DFT results

InAgLi2 in Fm-3m by DFT (LDA) → volume 15.4 Å³ per atom; vs measured: InAgLi2 (F-43m): volume = 17.74 Å³/atom (diffraction)
InGaAlSb3 in Imm2, +2% biaxial strain in the (100) plane by vdW-DF-cx → volume 32.5 Å³ per atom
SnSiGe2 in P63mc, (0001) plane strained biaxially by +1.6% by DFT-PBEsol → strain normal to the (0001) plane -0.608 %
KLaHfTiO6 in F-43m, at 9 GPa by DFT-PBEsol → calculated smallest direct gap 2.457 eV